TcO<sub>2</sub> (technetium oxide) (I4<sub>1</sub>/amd, No. 141); r²SCAN (remark: doubtful: it includes the strain energy of another functional's geometry); relative total energy (P21/c phase taken as zero) 326.6 meV/atom
zincblende InP (F-43m, No. 216), uniaxial strain ∥ [110]: -2.25%; rVV10; volume 26.3 Å³/atom [observed: unstrained InP (F-43m): volume = 25.41 Å³/atom (diffraction)]
HfO<sub>2</sub> (hafnium oxide) (P4<sub>2</sub>/mnm, No. 136), fixed VO<sub>2</sub> cell; PET-OMat-S (machine-learned potential) (remark: doubtful: it relaxed to a cell whose proportions differ from the given one's by over 8%; without LO-TO splitting); top zone-centre optical mode 1042 cm⁻¹ [observed: unstrained HfO2 (P21/c): highest zone-centre phonon = 773 cm⁻¹ (Raman scattering)]
ordered Zr<sub>0.5</sub>Hf<sub>0.5</sub>Ge (Immm, No. 71); GGA-PBEsol; electronic density of states near the Fermi level (within about 0.2 eV) 0.408 states/eV per atom; average Fermi velocity 4.929 10⁵ m/s
paraelectric LiNbO<sub>3</sub>, P = 8 GPa; GGA-PBE (remark: doubtful); harmonic average of the effective mass of holes over crystal directions 1.708 m_e
BaCaNb2O6 (Imm2); MACE-MPA-0 (machine-learned potential); volume 13.5 Å³/atom
Cs2AuInBr6 (Fm-3m); GGA-PBE; lowest Γ-point phonon frequency excluding acoustic modes (imaginary reported as negative) -35.31 cm⁻¹
TaWCo6 (P-6m2); SevenNet-l3i5 (machine-learned potential); E<sub>form</sub> -0.23 eV atom⁻¹
Si<sub>2</sub>GeO<sub>6</sub> (C2, No. 5); GGA-PBE; computed lowest direct bandgap 4.969 eV
SnSi<sub>6</sub>Ge<sub>7</sub> (R3, No. 146), biaxial ε<sub>∥</sub> = +1.6%, (0001) plane; PBE0@PBE; computed lowest direct bandgap 2.199 eV
Ni4N (Pm-3m); revPBE; E<sub>form</sub> 0.08 eV atom⁻¹
KLaHfBiO<sub>6</sub> (F-43m, No. 216); vdW-DF-C09; electronic density of states near the Fermi level (within about 0.2 eV) 0.214 states/eV per atom
Pb<sub>7</sub>S<sub>2</sub>Se<sub>5</sub> (Immm, No. 71); GGA-PBE (remark: doubtful); average electron effective mass 0.14 m_e
ScNi6C2Te2 (Pm); PBE+rVV10L; electronic density of states near the Fermi level (within about 0.4 eV) 0.559 states/eV per atom
MgSiSb<sub>2</sub> (P4/mmm, No. 123); rSCAN (remark: doubtful); average Fermi velocity 8.953 10⁵ m/s
Pb2ZrSnO6 (I4mm); HSE; computed band gap 3.44 eV
RbLiNb<sub>2</sub>O<sub>6</sub> (rubidium lithium niobium oxide) (R32, No. 155), fixed KLiNb<sub>2</sub>O<sub>6</sub> cell; GGA-PBE; computed lowest direct bandgap 1.837 eV
Hg2SSe (P3m1), -2.4% biaxial strain in the (0001) plane; PBE+D3(BJ); volume 27.2 Å³/atom
Ba<sub>2</sub>OI<sub>2</sub> (Cmmm, No. 65), uniaxial strain ∥ [010]: +1%; WC; energy relative to the unstrained structure 0.269 meV/atom; uniaxial stress (tension positive) 0.277 GPa
RuCoIrPtSi<sub>8</sub> (Pmm2, No. 25), biaxial ε<sub>∥</sub> = +2.4%, (001) plane; r²SCAN; electronic density of states near the Fermi level (within about 0.4 eV) 0.288 states/eV per atom; energy relative to the unstrained structure 14.06 meV/atom; mean biaxial stress (tension positive) 6.648 GPa
Cr2Te3 (R-3), +3.6% uniaxial strain along [0001]; GGA-PBEsol; volume 23.3 Å³/atom [observed: unstrained Cr2Te3 (P-31c): volume = 24.27 Å³/atom (diffraction)]
Hg<sub>6</sub>S<sub>2</sub>SeTe<sub>3</sub> (Cm, No. 8), fixed Cd<sub>6</sub>S<sub>2</sub>SeTe<sub>3</sub> cell; LDA; average nearest-neighbor distance 2.597 Å; average Hg-site bond length (4 nearest neighbors) 2.664 Å
rock-salt LaAs (Fm-3m), +0.5% uniaxial strain along [110]; MACE-MPA-0 (machine-learned potential); energy relative to the unstrained structure 0.216 meV/atom; uniaxial stress (tension positive) 0.466 GPa
CdPbO<sub>2</sub> (cadmium lead oxide), free-standing 2D crystal; HSE (remark: doubtful); E<sub>vac</sub> − E<sub>VBM</sub> 4.66 eV
CoFe<sub>3</sub>B<sub>4</sub> (cobalt iron boride) (Pm, No. 6), biaxial ε<sub>∥</sub> = -1.2%, (010) plane; GGA-PBE; electronic density of states near the Fermi level (within about 0.2 eV) 0.707 states/eV per atom; spin polarization ratio near the Fermi energy -73.77 %; largest local magnetic moment (spin contribution) 1.235 Bohr magnetons; energy relative to the unstrained structure 2.971 meV/atom; mean biaxial stress (tension positive) -4.949 GPa
CuGaW<sub>2</sub>O<sub>8</sub> (copper gallium tungsten oxide) (C2/c, No. 15), biaxial ε<sub>∥</sub> = +2%, (100) plane; GGA-PBEsol; volume 10.9 Å³/atom
Mg<sub>2</sub>Sb<sub>3</sub>AsO<sub>12</sub> (Cmm2, No. 35); GGA-PBEsol (remark: doubtful); average electronic part of the relative permittivity 4.404; isotropically averaged refractive index n(λ → ∞) 2.099
PdNi<sub>3</sub>Ge<sub>2</sub>Si<sub>2</sub> (Pm, No. 6), -1.5% (001) biaxial strain, out-of-plane dimension fixed; GGA-PBEsol; electronic density of states near the Fermi level (within about 0.2 eV) 0.275 states/eV per atom; energy relative to the unstrained structure 7.917 meV/atom; mean biaxial stress (tension positive) -6.366 GPa
MnPtGe (P63/mmc), spins alternating (10-10) planes; GGA-PBE; net spin moment 0.00 μB/atom [observed: MnPtGe (P-62c): saturation moment per atom = 1.1 μB (powder, 1.8 K, SQUID magnetometry)]
TiSi (titanium silicide) (Cmmm, No. 65), biaxial ε<sub>∥</sub> = +3%, (010) plane; GGA-PBEsol; electronic density of states near the Fermi level (within about 0.2 eV) 0.507 states/eV per atom; mean biaxial stress (tension positive) 3.878 GPa
LaCo<sub>2</sub>As<sub>2</sub> (lanthanum cobalt arsenide) (I4/mmm, No. 139); GGA-PBE; volume 17.4 Å³/atom [observed: volume = 17.21 Å³/atom (298 K, diffraction)]
GePb2C2 (R3m); rev-vdW-DF2; crystallographic density D<sub>x</sub> 9.064 g/cc; average nearest-neighbor distance 2.217 Å; a 3.205 Å; lattice parameter c 63.16 Å; mean first-shell distance ⟨R⟩ for the Pb site 2.308 Å